Simulation summary

At the r²SCAN+rVV10 level, the In2Te2S (1 3 0) surface (Imm2, orthorhombic) shows an E_vac − E_VBM of 5.94 eV.

According to rev-vdW-DF2, PtSe (R-3m, rhombohedral) has a crystal density of 11.46 g/cm³ and a N(EF) of 0.562 per eV per atom.

According to r2SCAN meta-GGA, the Fe7Co2 (12-33) surface (P-3m1, trigonal) has a work function Φ of 4.18 eV.

According to GW (G₀W₀@HSE06), 2H-gallium phosphide has a calculated bandgap energy of 2.48 eV. In experiments on GaP (P63mc), the band gap is 2.19 eV (nanostructure, film, 10 K, photoluminescence excitation).

According to r2SCAN meta-GGA, the MoCoP (0 1 3) surface (Pnma, orthorhombic) has a surface energy per unit area of 2.36 J m-2.

According to r2SCAN meta-GGA, 3R-silver indium oxide has an average volume per atom of 14.8 Å^3/atom. Measurements on it find a volume of 14.63 Å³/atom (diffraction).

At the r2SCAN meta-GGA level, Sr2Fe4GeP3 (Amm2, orthorhombic) shows an average volume per atom of 18.1 Å^3/atom.

According to r²SCAN+U, Y3MoO6 (R-3, rhombohedral) has a G-modulus of 61 GPa and an elastic modulus of 162 GPa.